- orthorhombic calcium bismuth tantalate: r2SCAN meta-GGA atomic volume 13.4 Å³/atom; vs expt.: volume = 13.21 Å³/atom (diffraction)
- 6H-Ba$_{3}$GdO$_{9}$Ru$_{2}$: r2SCAN meta-GGA √⟨u²⟩ per Cartesian component for Ba at 0 K 0.039 Å, √⟨u²⟩ per Cartesian component for Gd at 0 K 0.029 Å, √⟨u²⟩ per Cartesian component for Ru at 0 K 0.030 Å, √⟨u²⟩ per Cartesian component for O at 0 K 0.063 Å
- AlMo$_{4}$S$_{8}$ in #160: r2SCAN meta-GGA atomic volume 18.0 Å³/atom; vs expt.: volume = 17.63 Å³/atom (diffraction)
- Ba$_{4}$InO$_{8}$Ta in #65: r2SCAN meta-GGA energy above the convex hull 0.0 meV/atom, cohesive energy per atom 5.89 eV/atom, ρ$_{calc}$ 6.97 g cm⁻³, E$_{form}$ (SOC) -2.949 eV/atom
- olivine-type Ca$_{2}$S$_{4}$Sn: r2SCAN+rVV10 Sn–S nearest-neighbor distance 2.37 Å, Ca–S nearest-neighbor distance 2.78 Å
- indium monosulfide in #58: r2SCAN meta-GGA phonon-induced slope of E$_{g}$(T) at 300 K without thermal expansion -0.59 meV/K, electron-phonon zero-point renormalization of the band gap (fixed lattice) -95 meV, vibrational correction to the static bandgap at 300 K without lattice expansion -224 meV
- As$_{7}$Ga$_{8}$P in #216: r2SCAN meta-GGA maximum e$_{33}$ over all directions 0.27 C/m2, maximum longitudinal piezoelectric coefficient d$_{33}$* 2.2 pC/N, largest shear piezoelectric strain coefficient 3.8 pC/N, hydrostatic piezoelectric strain coefficient (magnitude) 0.0 pC/N, maximum g$_{33}$ over all directions 18.3 mV m/N, maximum thickness-mode electromechanical coupling coefficient k_t² 0.4 %
- zirconium pentatelluride in #8: r2SCAN+rVV10 and r2SCAN elastic constant C$_{44}$ 11.5 GPa, elastic constant C$_{55}$ 4.5 GPa, elastic constant C$_{66}$ 24.8 GPa, elastic constant C$_{15}$ 0.9 GPa, elastic constant C$_{25}$ -0.1 GPa, elastic constant C$_{35}$ 1.0 GPa
- Y2CBr2 in R-3m: r2SCAN+rVV10 atomic volume 23.6 Å³/atom
- AgZnInTe3 in Cm: r2SCAN+rVV10 vibrational contribution to the free energy at 50 K 19 meV/atom, vibrational contribution to the free energy at 100 K 10 meV/atom, vibrational contribution to the free energy at 200 K -20 meV/atom, vibrational contribution to the free energy at 298 K -62 meV/atom, vibrational contribution to the free energy at 600 K -234 meV/atom, vibrational contribution to the free energy at 1000 K -523 meV/atom
- double perovskite Ca$_{2}$NbO$_{6}$Sc: HSE06 hybrid DFT electronic dielectric constant 4.21, optical index n 2.05, birefringence Δn 0.017, sub-gap reflectivity R 0.119, electronic dipole polarizability 15.0 Å³ per formula unit
- Be$_{3}$Te$_{4}$Zn in #215: r2SCAN meta-GGA maximum e$_{33}$ over all directions 0.22 C/m2, maximum longitudinal piezoelectric coefficient d$_{33}$* 2.4 pC/N, largest shear piezoelectric strain coefficient 4.2 pC/N, hydrostatic piezoelectric strain coefficient (magnitude) 0.0 pC/N, maximum g$_{33}$ over all directions 30.7 mV m/N, maximum thickness-mode electromechanical coupling coefficient k_t² 0.5 %
- Ti2Rh in I4/mmm, Rh 3d core level, reference: rhodium, in space group 225: r2SCAN meta-GGA XPS binding energy referenced to E$_{F}$ 307.59 eV, core-level shift 0.39 eV, initial-state contribution to the binding energy shift 0.16 eV, final-state contribution to the CLS 0.24 eV
- Gd$_{3}$O$_{6}$Y in #148, 300 K: r2SCAN meta-GGA a-axis lattice thermal conductivity 10 W/(m K), b-axis lattice thermal conductivity 10 W/(m K), lattice thermal conductivity along the c axis 9.5 W/(m K)
- magnesium indium selenide in #166: r2SCAN+rVV10 c$_{V}$(298 K) 0.291 J/g·K
- Cu$_{3}$SeTe$_{3}$V in #160, hole carriers: r2SCAN + spin-orbit coupling (remark: The undoped crystal's own electrons and holes change the coefficient by 10 μV/K or more up to 10¹⁸ per cm³ at 600 K and up to 10¹⁹ at 900 K, and the second set's often at heavier doping and lower temperature too. Those values hang on the gap, and on giving electrons and holes the same relaxation time. r2SCAN usually makes a gap too narrow. HSE06 gives these bands a gap of 1.03 eV) highest power factor normalised by the relaxation time at 300 K 8.5 ×10¹⁰ W/(m K² s), highest power factor normalised by the relaxation time at 600 K 23 ×10¹⁰ W/(m K² s), highest power factor normalised by the relaxation time at 900 K 37 ×10¹⁰ W/(m K² s)
- BaSi2 in P4332: r2SCAN + spin-orbit coupling (remark: The undoped crystal's own electrons and holes change the coefficient by 10 μV/K or more up to 10¹⁸ per cm³ at 300 K, up to 10²⁰ at 600 K and up to 10²⁰ at 900 K, and the second set's often at heavier doping and lower temperature too. Those values hang on the gap, and on giving electrons and holes the same relaxation time. r2SCAN usually makes a gap too narrow. HSE06 gives these bands a gap of 0.36 eV) intrinsic S at 300 K 188 uV/K, intrinsic S at 600 K 133 uV/K, intrinsic S at 900 K 102 uV/K
- GdZnPO in R-3m, at 600 K: r2SCAN meta-GGA 100 × F$_{cubic}$/F$_{harmonic}$ at classical thermal displacements 24, percentage contribution of four-phonon processes to the scattering of heat-carrying phonons 12, percentage of κ$_{lat}$ carried by phonon coherences 6
- CuF$_{6}$Ru in #2: r2SCAN meta-GGA net spin moment 0.38 μB/atom
- Cl$_{6}$CrIn in #5, 300 K: r2SCAN+U+rVV10 κ-weighted median phonon group velocity for transport along the least conductive direction 1.3 km/s, median τ$_{ph}$ (heat carriers, lowest-κ direction) 19 ps
- zinc phosphorus triselenide in #148: HSE06 hybrid DFT electronic dielectric constant 7.23, optical index n 2.69, birefringence Δn 0.643, sub-gap reflectivity R 0.209, electronic dipole polarizability 36.7 Å³ per formula unit
- AgSnY in #186: r2SCAN meta-GGA λ 0.08, relative contribution of the three lowest phonon branches to λ 20 %, superconducting T$_{c}$ 0.00 K, anisotropic T$_{c}$ 0.00 K, phonon-enhanced Sommerfeld coefficient 0.93 mJ/(K² mol of formula units), total density of states at E$_{F}$ (spin up + spin down) 0.12 per eV per atom
- MnGaAlO4 in Cmcm: r2SCAN+U average phonon frequency of the Mn atoms 189 cm⁻¹, average phonon frequency of the Ga atoms 243 cm⁻¹, average phonon frequency of the Al atoms 464 cm⁻¹, average phonon frequency of the O atoms 470 cm⁻¹
- lithium metaborate in #122: r2SCAN meta-GGA B–O nearest-neighbor distance 1.48 Å, Li–O nearest-neighbor distance 1.95 Å
- CoPO4 in Pnma: r2SCAN+U and HSE06 highest polar longitudinal optical phonon frequency 1225 cm⁻¹
- La3ONS2 in C2/m: r2SCAN meta-GGA La–N nearest-neighbor distance 2.26 Å, La–O nearest-neighbor distance 2.40 Å, La–S nearest-neighbor distance 2.92 Å
- RhSbTh in #216: r2SCAN + spin-orbit coupling (remark: The undoped crystal's own electrons and holes change the coefficient by 10 μV/K or more up to 10¹⁹ per cm³ at 900 K, and the second set's often at heavier doping and lower temperature too. Those values hang on the gap, and on giving electrons and holes the same relaxation time. HSE06 gives these bands a gap of 1.15 eV) intrinsic S at 600 K -100 uV/K, intrinsic S at 900 K -76 uV/K
- Al$_{2}$BiS$_{4}$ in #126, 600 K: r2SCAN meta-GGA phonon thermal conductivity in the a direction inside one 100 nm grain 1.3 W/(m K), b-axis κ$_{ph}$ within one 100 nm crystallite 1.3 W/(m K), lattice thermal conductivity along the c axis within a single 100 nm grain 3.2 W/(m K)
- Au$_{3}$Rb$_{2}$ in #71: PBEsol + spin-orbit coupling temperature coefficient of resistivity at 300 K 0.34 % per K, volume resistivity at 77 K 3.8 micro-ohm cm, 8 nm wire resistivity at 300 K along the best of three axes 22 micro-ohm cm, current-weighted MFP at 300 K 17 nm, Drude lifetime τ$_{D}$ at T = 300 K 19 fs, electron thermal conductivity k$_{e}$ at 300 K (WF law) 44 W/(m K)
- FSTb in #129, hole carriers: HSE06 hybrid DFT highest power factor normalised by the relaxation time at 300 K 17 ×10¹⁰ W/(m K² s), highest power factor normalised by the relaxation time at 600 K 33 ×10¹⁰ W/(m K² s), highest power factor normalised by the relaxation time at 900 K 52 ×10¹⁰ W/(m K² s)
- Ba3Ti2O7 in Fmm2: r2SCAN meta-GGA electronic dielectric constant 4.87, ionic contribution to the dielectric constant 30.8, optical index n 2.21, birefringence Δn 0.045, sub-gap reflectivity R 0.142, electronic dipole polarizability 23.3 Å³ per formula unit
- tetragonal double perovskite GaO$_{6}$SbSr$_{2}$, hole carriers: HSE06 + spin-orbit coupling thermopower S with 1e+18 carriers/cm³ at 300 K 723 uV/K, thermopower S with 1e+19 carriers/cm³ at 300 K 524 uV/K, thermopower S with 1e+20 carriers/cm³ at 300 K 327 uV/K, thermopower S with 1e+21 carriers/cm³ at 300 K 136 uV/K